formula & symmetry & case & method & calculated band gap [eV] & measured \\
\hline
MnV3 & Cmmm & - & PBEsol & 0.0 & - \\
ordered Ta0.5Nb0.5N & Imm2 & under uniaxial strain of +3% in the [001] direction & AM05 & 0.0 & - \\
PtPI & - & 2D slab, both in-plane lattice constants changed by +1% & PBE & 0.5 & - \\
ordered Sn0.2Si0.8C & P3m1 & +1.5% biaxial (0001) strain at constant perpendicular cell length & LDA & 1.0 & - \\
GaCaSiH & P3m1 & - & LDA & 0.0 & - \\
In8N7As & Cm & +1% biaxial strain in the (100) plane & PBE & 0.0 & - \\
Ge7C & P-43m & +3% isotropic strain within the (001) plane & GFN1-xTB (tight binding) & 0.0 & - \\
Bi2K & Fd-3m & - & LDA & 0.0 & band gap 0 eV (a metal, no gap) \\
InGaAlP3 & P3m1 & - & GW (G0W0@PBE) & 1.8 & - \\
ordered Ti0.75Hf0.25 & P63/mmc & - & PBE & 0.0 & - \\
WTaCN & P4/mmm & - & LDA & 0.0 & - \\
Bi6AlGa5 & Cm & - & PBE & 0.0 & - \\